Within PET-OMat-S (machine-learned potential), ZnSc2SSe3 [P1] is found to have an elastic Debye temperature of 176.5 K.
Within M08-SO, Li3PTeSe3 [Cm] is found to have a calculated band gap of 4.49 eV.
Within r2SCAN meta-GGA, alpha-GeTe (-1% uniaxial strain along [1-100]) (remark: without LO-TO splitting) is found to have a highest zone-center phonon frequency of 160 cm-1. Measurements on unstrained GeTe (rhombohedral ferroelectric, R3m) find a highest zone-centre phonon of 127 cm⁻¹ (Raman scattering).
Mg2VO3 [C2/m] was studied in MS1, where its volume equals 9.6 Å³/atom.
Ta2Mo2S7Se [P3m1] was studied in HSE06 hybrid DFT (remark: doubtful: it includes the strain energy of another functional's geometry), where its formation energy equals -0.81 eV/atom.
Within r2SCAN meta-GGA, MgAgGaSe3 [Cm] is found to have a volume of 25.4 Å³/atom.
TiFeNiAl [F-43m] (+3% biaxial strain in the (001) plane) was studied in DFT (PBEsol), where its density of states within about 0.2 eV of the Fermi level equals 0.742 states/eV per atom, its mean Fermi velocity equals 2.877 10⁵ m/s, its largest spin moment on one atom equals 0.000 μB, its energy relative to the unstrained cell equals 13.93 meV/atom and its mean in-plane stress, positive in tension equals 6.952 GPa.
Within r2SCAN-L, VIr [I41/amd] is found to have a density of states within about 0.2 eV of the Fermi level of 0.979 states/eV per atom and a mean Fermi velocity of 3.112 10⁵ m/s.